Calculated properties

PET-OMat-S (machine-learned potential) gives MgZn<sub>7</sub>S<sub>4</sub>Se<sub>4</sub> (P3m1) (remark: without LO-TO splitting) a highest Γ-point phonon frequency of 367 1/cm. PBEsol gives InS (Pnnm) (biaxially strained by -0.5% in the (100) plane) (remark: without LO-TO splitting) a highest Γ-point phonon frequency of 320 1/cm. In the lab, unstrained InS (Pnnm) shows a highest zone-centre phonon of 317.6 cm⁻¹ (single crystal, 300 K, Raman scattering). PET-OMat-S (machine-learned potential) predicts that CaRh<sub>2</sub>GaSi (I4mm) has a second-order elastic constant C<sub>44</sub> of 49.72 GPa, a Hill-averaged Poisson ratio of 0.281, a longitudinal wave speed c<sub>L</sub> in a polycrystal of 5.103 km/s, a transverse elastic wave velocity in the polycrystal of 2.819 km/s and a θ<sub>D</sub> from elastic constants of 358.1 K. HSE06 gives Er<sub>2</sub>SbO<sub>2</sub> (I4/mmm) a calculated energy gap of 0.00 eV. PBEsol predicts that MgNb<sub>2</sub>Ir<sub>3</sub> (P4/mmm) has a N(E) within ~0.2 eV of E<sub>F</sub> of 0.792 states/eV per atom, an isotropic shear modulus μ (Hill approximation) of 91.10 GPa, a Young's modulus (Voigt–Reuss–Hill average) of 238.4 GPa, a second-order elastic constant C<sub>11</sub> of 315.5 GPa, a second-order elastic constant C<sub>12</sub> of 154.8 GPa and a second-order elastic constant C<sub>13</sub> of 162.4 GPa. HSE06+D3 predicts that HfRuIBr<sub>5</sub> (Cm) has an average nearest-neighbor distance around I (CN = 2) of 2.756 Å and an average nearest-neighbor distance around Br (CN = 2) of 2.570 Å. PBEsol predicts that CdSn<sub>4</sub>O<sub>5</sub> (I-4m2) (lattice fixed to that of CdZn<sub>4</sub>O<sub>5</sub>) (remark: without LO-TO splitting) has a highest Γ-point phonon frequency of 600 1/cm. LDA predicts that KGaO<sub>2</sub> (P6<sub>3</sub>/mmc) has a calculated E<sub>g</sub>^dir of 3.551 eV. PBEsol gives La<sub>2</sub>PtTe (R-3m) a θ<sub>D</sub> from elastic constants of 190.3 K. r2SCAN predicts that AuCu<sub>2</sub>SbS<sub>4</sub> (I-42m) (-1% axial strain in the [001] direction) (remark: doubtful: the cell may not be fully relaxed; without LO-TO splitting) has a highest Γ-point phonon frequency of 322 1/cm. PET-OMat-S (machine-learned potential) gives ZrNbV4 (F-43m) a bulk modulus K of 141 GPa. PET-OMAD-S (machine-learned potential) predicts that Tl<sub>2</sub>Ga<sub>2</sub>AlSb<sub>5</sub> (R3m) has a lowest optical phonon frequency at Γ (imaginary shown as negative) of 18.98 1/cm. LDA gives Pb<sub>4</sub>CdSTe<sub>4</sub> (R-3m) (biaxially strained by -1.6% in the (0001) plane) a strain energy of 3.553 meV/atom and an average in-plane normal stress (+ tensile, − compressive) of -1.208 GPa. PBEsol predicts that Mn3Co4Ru2Bi3 (Imm2) has a calculated energy gap of 0.00 eV. PBEsol gives Al<sub>2</sub>In<sub>2</sub>AsBi<sub>3</sub> (Pmm2) a calculated energy gap of 0.00 eV. rVV10 predicts that AsF<sub>3</sub> (Ama2) has a cell volume per atom of 16.1 Å^3/atom.